DFT results

rhombohedral KNbO3 in R3m, neutral O vacancy (VO), cell size N_atoms = 35 by revTPSS -> calculated widest gap near the Fermi level 1.776 eV, calculated gap between filled and empty levels 0.000 eV
H4Li3Rh in Cmcm, Ir on the Rh site (IrRh), 1/8 substitution by r2SCAN+rVV10 -> calculated widest gap near the Fermi level 0.459 eV, calculated gap between filled and empty levels 0.459 eV
CsAgPbF6 in P312 by HSE06 (remark: doubtful) -> calculated widest gap near the Fermi level 3.481 eV
scheelite-type CaMoO4 in I41/a, Mg on the Ca site (MgCa), 1/8 substitution by r2SCAN+D3(BJ) -> calculated widest gap near the Fermi level 3.652 eV, calculated gap between filled and empty levels 3.652 eV; vs experiment: undoped CaMoO4 (tetragonal scheelite, I41/a): band gap = 3.79 eV (powder, UV-vis diffuse reflectance)
ordered PbSe0.25Te0.75 in R-3m by HSE06 -> calculated widest gap near the Fermi level 0.931 eV, calculated gap between filled and empty levels 0.931 eV
CsLiMgS2 in C2/m, Te on the S site (TeS) (5-fold site), 1/12 substitution by HSE06 -> calculated widest gap near the Fermi level 3.556 eV, calculated gap between filled and empty levels 3.556 eV
ordered Cd0.8Zn0.2Te in I-4m2, neutral Zn antisite on the Cd site (ZnCd) (site 1 of 2), cell size N_atoms = 30 by SOGGA11 -> calculated widest gap near the Fermi level 1.833 eV, calculated gap between filled and empty levels 1.833 eV; vs experiment: Cd0.8Zn0.2Te (alloy, F-43m): optical gap = 1.57 eV (300 K, transmission cut-on energy, optical transmission)
Cd5MgS2Te4 in P1 by DD-r2SCANH+SOC -> calculated widest gap near the Fermi level 1.413 eV, calculated gap between filled and empty levels 1.413 eV
In3AsS3 in P1, Si substituting for As, 1 in 4 by HSE06 -> calculated widest gap near the Fermi level 0.892 eV, calculated gap between filled and empty levels 0.000 eV
Ruddlesden-Popper Sr2TiO4 in I4/mmm, Se substituting for O (next to 2 Ti), 1 in 20 by vdW-DF3-opt2 -> calculated widest gap near the Fermi level 1.489 eV, calculated gap between filled and empty levels 1.489 eV; vs experiment: undoped Sr2TiO4 (I4/mmm): band gap = 3.5 eV (powder, UV-Vis against BaSO4)
ordered CdS0.25Se0.75 in P3m1 by HSE06 -> calculated widest gap near the Fermi level 1.575 eV, calculated gap between filled and empty levels 1.575 eV
C6Si5Sn in Pmm2, neutral Si antisite on the C site (SiC) (site 1 of 4), cell size N_atoms = 48 by HSEsol -> calculated widest gap near the Fermi level 0.718 eV, calculated gap between filled and empty levels 0.718 eV
Fr3K2AgSb2 in R-3m by HSE06 -> calculated widest gap near the Fermi level 1.275 eV, calculated gap between filled and empty levels 1.275 eV
B2CaS4 in Cc, neutral Ca vacancy (VCa), cell size N_atoms = 42 by N12 -> calculated widest gap near the Fermi level 2.766 eV, calculated gap between filled and empty levels 0.000 eV
SiO2 in Im-3m by optPBE-vdW -> calculated widest gap near the Fermi level 4.989 eV, calculated gap between filled and empty levels 4.989 eV; vs experiment: SiO2 (phase not stated): band gap = 9.0 eV (indirect)
2H-SnS2 in P-3m1 by LDA -> calculated widest gap near the Fermi level 1.048 eV, calculated gap between filled and empty levels 1.048 eV; vs experiment: band gap = 2.22 eV (single crystal, n-type, grown by chlorine vapor transport)
GeIn2O6Zn in C2/m, neutral Zn vacancy (VZn), cell size N_atoms = 40 by OFR2 -> calculated widest gap near the Fermi level 1.144 eV, calculated gap between filled and empty levels 0.000 eV
SnSi4C5 in Cm, Ge substituting for Si (site 1 of 4), 1 in 12 by WC -> calculated widest gap near the Fermi level 1.036 eV, calculated gap between filled and empty levels 1.036 eV
ordered AlP0.5As0.5 in C222 by HSE06 -> calculated widest gap near the Fermi level 2.101 eV, calculated gap between filled and empty levels 2.101 eV
SrSi2-type BaSi2, Zn on the Si site (ZnSi), 1/32 substitution by GW (G0W0 from r2SCAN) -> calculated widest gap near the Fermi level 0.309 eV, calculated gap between filled and empty levels 0.309 eV; vs experiment: undoped BaSi2 (phase not stated): band gap = 1.3 eV (approximate value)
Li2O6TeTi in R3, Na on the Li site (NaLi) (3-fold site), 1/8 substitution by M06-SX -> calculated widest gap near the Fermi level 4.617 eV, calculated gap between filled and empty levels 4.617 eV; vs experiment: undoped Li2O6TeTi (Pnn2): band gap = 3.67 eV
ilmenite CdO3Sn in R-3 by HSE06 -> calculated widest gap near the Fermi level 2.839 eV, calculated gap between filled and empty levels 2.839 eV; vs experiment: band gap = 3.07 eV (ilmenite)
O6V2Zn in Amm2 by HSE06 -> calculated widest gap near the Fermi level 3.304 eV, calculated gap between filled and empty levels 3.304 eV; vs experiment: O6V2Zn (C2/m): band gap = 2.09 eV (powder, diffuse reflectance)
rock-salt YN in Fm-3m by HSE12s -> calculated widest gap near the Fermi level 1.206 eV, calculated gap between filled and empty levels 1.206 eV; vs experiment: band gap = 1.5 eV